First-principles data

## monoclinic LaTaO$_{4}$ (space group C2/c)
HSE06 results
atomic volume: 13.8 Å3/atom
expt.: LaTaO4 (Cmc21): volume 13.72 Å³/atom (diffraction)

## orthorhombic TlLa$_{2}$BiO$_{7}$ (space group Imma)
HSE06 results
theoretical direct gap E$_{g}$^dir: 1.71 eV
theoretical E$_{g}$^SOC: 1.72 eV

## orthorhombic BaHgSe$_{2}$(2 1 2) slab (space group Pnma)
r²SCAN+rVV10 results
surface energy: 0.53 J m⁻²

## orthorhombic Fr$_{2}$Pd$_{3}$Se$_{4}$ (space group Fmmm)
r²SCAN results
modulus of rigidity (G): 9 GPa
elastic modulus (E): 24 GPa

## Na2NiIrO6 (space group R3)
r²SCAN+U results
atomic volume: 11.6 Å3/atom

## triclinic GdBi$_{30}$CrSe$_{40}$S$_{8}$ (space group P1)
r²SCAN+rVV10 results
remark: the magnetic order is undecided
largest local moment: 6.99 Bohr magnetons
saturation magnetization: 0.05 T
energy of the lowest non-ferromagnetic order relative to the ferromagnetic state: 0.0 meV per magnetic atom

## triclinic Al$_{2}$Ge$_{5}$O$_{13}$ (space group P$\bar{1}$)
r²SCAN+rVV10 results
calculated density: 5.73 g/cc
formation energy with respect to competing phases: 28 meV atom⁻¹
cohesion energy: 5.48 eV/atom

## orthorhombic Cu$_{6}$GeSi$_{2}$S$_{9}$ (space group Imm2)
HSE06 results
theoretical E$_{g}$^SOC: 0.81 eV

## tetragonal Cu$_{4}$ZrTe$_{4}$ (space group I$\bar{4}$2m)
r²SCAN+rVV10 results
total magnetic moment per atom: 0.00 μ_B/atom

## orthorhombic Mg$_{8}$Ni$_{15}$RhO$_{24}$ (space group Cmm2)
r²SCAN+U results
modulus of rigidity (G): 111 GPa
elastic modulus (E): 280 GPa

## cubic Mg$_{6}$B$_{14}$O$_{26}$(SO$_{4}$) (space group F23)
HSE06 results
theoretical energy band gap: 6.59 eV

## orthorhombic Nb$_{4}$PtZn$_{2}$(1 1 1) slab (space group Cmmm)
r²SCAN results
vacuum work function: 3.98 eV

## orthorhombic KLaWO$_{5}$ (space group P2$_{1}$2$_{1}$2$_{1}$)
HSE06 results
theoretical direct gap E$_{g}$^dir: 4.95 eV

## orthorhombic Tl$_{2}$ZnTe$_{2}$ (space group Ibam)
G0W0 from r²SCAN (with r²SCAN's spin-orbit coupling added) results
theoretical smallest direct gap from G0W0 with spin-orbit coupling: 1.51 eV
theoretical G₀W₀+SOC gap difference E$_{g}$(direct) − E$_{g}$(fundamental): 0.46 eV

## triclinic CoZr$_{4}$(AsO$_{4}$)$_{6}$ (space group P$\bar{1}$)
r²SCAN+U results
remark: the magnetic order is undecided
total magnetic moment per atom: 0.09 μ_B/atom

## TaPdAg (space group P4/nmm), (001) surface
r²SCAN results
vacuum work function: 3.46 eV

## rhombohedral Hg$_{3}$Si$_{4}$O$_{8}$ (space group R$\bar{3}$m), H interstitial defect
the study of a defect (r²SCAN+rVV10, against HSE06's band edges) results
ΔH$_{f}$ of the defect at E$_{F}$ = E$_{VBM}$ + E$_{g}$/2 in its most favorable growth limit: 1.05 eV

## Ni3Ga2GeSi3 (space group Cmce), (311) surface, no spin
r²SCAN results
remark: perhaps lowered by a distortion
surface energy: 1.11 J m⁻²

## orthorhombic RaAgAuGeS$_{4}$ (space group P2$_{1}$2$_{1}$2)
HSE06 with spin-orbit coupling where it matters, at 300 K results
HSE06 hole DOS mass: 1.13 m0

## monoclinic BiCu$_{2}$O$_{3}$ (space group P2$_{1}$/m)
r²SCAN+U+rVV10 results
theoretical direct gap E$_{g}$^dir: 1.47 eV

## monoclinic Rh$_{2}$Pt$_{2}$AlGe$_{3}$ (space group Pm)
r²SCAN results
total magnetic moment per atom: 0.00 μ_B/atom

## tetragonal Mn$_{2}$Fe (space group I4/mmm)
r²SCAN results
largest local moment: 3.52 Bohr magnetons
saturation magnetization: 0.00 T
modulus of the electron spin polarization P(E$_{F}$): 0.00 %

## Ti4Sb2S11 (space group P-1)
r²SCAN+rVV10 results
theoretical energy band gap: 0.23 eV

## rhombohedral MnNi$_{2}$Ga$_{4}$ (space group R$\bar{3}$m)
r²SCAN results
total magnetic moment per atom: 0.00 μ_B/atom

## tetragonal Zr$_{3}$Sb (space group P4$_{2}$/n)
r²SCAN results
theoretical energy band gap: 0.00 eV

## fcc Fe
r²SCAN results
calculated density: 7.64 g/cc
formation energy with respect to competing phases: 102 meV atom⁻¹
cohesion energy: 4.56 eV/atom
density of states at the Fermi level: 0.76 per eV per atom
expt.: density 7.65 g/cm³ (γ, fcc, high-temperature phase), cohesive energy 95.2 kcal/mol (γ, standard sublimation enthalpy)

## tetragonal TaWSi$_{4}$(2 1 1) slab (space group P4/mmm)
r²SCAN results
surface energy: 2.44 J m⁻²

## orthorhombic WReCo$_{2}$P$_{2}$(1 2 0) slab (space group Pmn2$_{1}$)
r²SCAN results
surface energy: 1.94 J m⁻²

## Ba2ZnTaO6 (space group Fm-3m), (110) surface
r²SCAN results
vacuum work function: 6.07 eV

## tetragonal PbSn$_{4}$O$_{10}$(1 1 0) slab (space group P4$_{2}$/mnm)
band alignment in G0W0 (on r²SCAN's bands) results
IP (G0W0, most stable surface): 9.26 eV
E$_{vac}$ − E$_{CBM}$ (G_0W_0): 6.83 eV

## tetragonal K$_{2}$Ba$_{2}$MgHf$_{2}$O$_{5}$F$_{6}$ (space group P4/nmm)
HSE06 results
theoretical direct gap E$_{g}$^dir: 5.67 eV

## rhombohedral CsRhTe$_{2}$ (space group R$\bar{3}$m), elements: metals
r²SCAN+rVV10 results
lowest formation energy of an A$_{B}$ + B$_{A}$ antisite defect pair: 1.77 eV